{"formula": "indium gallium aluminum oxide InGaAl2O6", "sg": "Cm", "case": "+3% (100) biaxial strain", "xc": "PBEsol", "calculated minimum direct band gap [eV]": 2.307}
{"formula": "silver copper oxide AgCu3O2", "sg": "Cmce", "xc": "r²SCAN", "calculated minimum direct band gap [eV]": 0.703}
{"formula": "zinc blende GaSb", "sg": "F-43m", "xc": "r²SCAN", "calculated minimum direct band gap [eV]": 0.388, "measured": "band gap = 0.7 eV (zincblende, 300 K)"}
{"formula": "Ge8S2Se5Te", "sg": "Pm", "xc": "HSE06@PBE", "calculated minimum direct band gap [eV]": 1.076}
{"formula": "gallium indium nitride GaInN2", "sg": "Pmc21", "xc": "SCAN", "calculated minimum direct band gap [eV]": 0.622, "measured": "In0.5Ga0.5N (alloy, wurtzite, P63mc): band gap = 1.75 eV (film, 295 K, optical absorption)"}
{"formula": "wurtzite GaAs", "xc": "PBE+D3", "calculated minimum direct band gap [eV]": 0.289, "measured": "GaAs (cubic, F-43m): band gap = 1.35 eV"}
{"formula": "zinc blende InP", "case": "+1.5% [110] uniaxial strain", "xc": "GW (G0W0@LDA)", "calculated minimum direct band gap [eV]": 1.066, "measured": "unstrained InP (zincblende, F-43m): band gap = 1.42 eV"}
{"formula": "Sc3AlN4", "sg": "Pm-3m", "xc": "RPBE", "calculated minimum direct band gap [eV]": 0.518}
{"formula": "molybdenum telluride MoTe2", "case": "2D form, uniaxial strain of +1.6% in the sheet plane, transverse to the shortest primitive vector", "xc": "HSE06@PBE", "calculated minimum direct band gap [eV]": 1.683}
{"formula": "cubic CsPbBr3", "case": "pressurized to 2 GPa", "xc": "GW (G0W0@LDA)", "calculated minimum direct band gap [eV]": 2.364}
{"formula": "strontium calcium hafnium oxide SrCaHf2O6", "sg": "Cmmm", "xc": "PBE", "calculated minimum direct band gap [eV]": 3.790}
{"formula": "rutile MgF2", "sg": "P42/mnm", "xc": "LDA", "calculated minimum direct band gap [eV]": 6.733, "measured": "band gap = 12.2 eV"}
{"formula": "HfGeSi2O8", "sg": "Pmmm", "case": "pressurized to 10 GPa", "xc": "r²SCAN", "calculated minimum direct band gap [eV]": 2.452}
{"formula": "cubic PbTiO3", "sg": "Pm-3m", "xc": "rev-vdW-DF2", "calculated minimum direct band gap [eV]": 1.607}
{"formula": "cesium gold selenide CsAuSe", "sg": "Cmcm", "case": "+2.4% [100] uniaxial strain", "xc": "HSE06@PBE", "calculated minimum direct band gap [eV]": 2.740}
{"formula": "yttrium scandium indium nitride Y6ScInN8", "sg": "C2/m", "case": "+4.5% [100] uniaxial strain, lateral dimensions fixed", "xc": "PBEsol", "calculated minimum direct band gap [eV]": 0.608}
{"formula": "As2Se3", "case": "sheet, +2.4% uniaxial strain in its plane, at right angles to a shortest lattice vector, other dimensions held", "xc": "PBE0@PBE", "calculated minimum direct band gap [eV]": 1.941}
{"formula": "zirconium platinum sulfide ZrPtS4", "sg": "P2/m", "case": "+0.8% (100) biaxial strain", "xc": "r²SCAN+D3(BJ)-ATM", "calculated minimum direct band gap [eV]": 1.168}
{"formula": "cesium tin iodide Cs2SnI6", "sg": "Fm-3m", "xc": "HSE06@PBE", "calculated minimum direct band gap [eV]": 0.965}
{"formula": "HfWO5", "sg": "Pm", "xc": "PBE", "calculated minimum direct band gap [eV]": 0.583}
{"formula": "scheelite SrWO4", "sg": "I41/a", "case": "+3.6% uniaxial strain along [001], other dimensions held", "xc": "mBJ", "calculated minimum direct band gap [eV]": 5.364}
{"formula": "wurtzite MgTe", "case": "-3% (10-10) biaxial strain", "xc": "HSE06@PBE", "calculated minimum direct band gap [eV]": 3.141, "measured": "unstrained MgTe (β, wurtzite, P63mc): band gap = 3.49 eV (direct)"}
{"formula": "LaScAl2O6", "sg": "P4/mmm", "xc": "LDA", "calculated minimum direct band gap [eV]": 2.415}
{"formula": "As", "case": "2D form", "xc": "MS2", "calculated minimum direct band gap [eV]": 0.691}
{"formula": "WMoSSe3", "sg": "P3m1", "xc": "r²SCAN", "calculated minimum direct band gap [eV]": 1.017}
{"formula": "HfPtS4", "sg": "P2/m", "case": "-3% uniaxial strain along [001]", "xc": "HSE06@PBE", "calculated minimum direct band gap [eV]": 1.658}
{"formula": "magnesium oxide MgO2", "sg": "R-3m", "case": "+3.6% [1-100]/[0001] shear strain", "xc": "PBEsol", "calculated minimum direct band gap [eV]": 2.373, "measured": "MgO2 (Pa-3): optical gap = 4.41 eV (nanostructure, UV-Vis absorption)"}
{"formula": "beryllium oxide BeO", "sg": "F-43m", "case": "-1.6% (111) biaxial strain", "xc": "GW (G0W0@PBE)", "calculated minimum direct band gap [eV]": 10.36, "measured": "unstrained BeO (wurtzite, P63mc): band gap = 10.6 eV"}
{"formula": "SnSiO4", "sg": "Cmmm", "case": "with the lattice vectors of GeSiO4", "xc": "PBEsol", "calculated minimum direct band gap [eV]": 3.907}
{"formula": "hafnium zirconium oxide HfZrO4", "sg": "P-4m2", "case": "-1% (001) biaxial strain", "xc": "PBE", "calculated minimum direct band gap [eV]": 4.514}
{"formula": "scandium indium aluminum nitride ScInAl2N4", "sg": "I-4", "xc": "LDA", "calculated minimum direct band gap [eV]": 2.807}
{"formula": "ScBiSe2Te", "case": "sheet", "xc": "r²SCAN+D3(BJ)", "calculated minimum direct band gap [eV]": 1.060}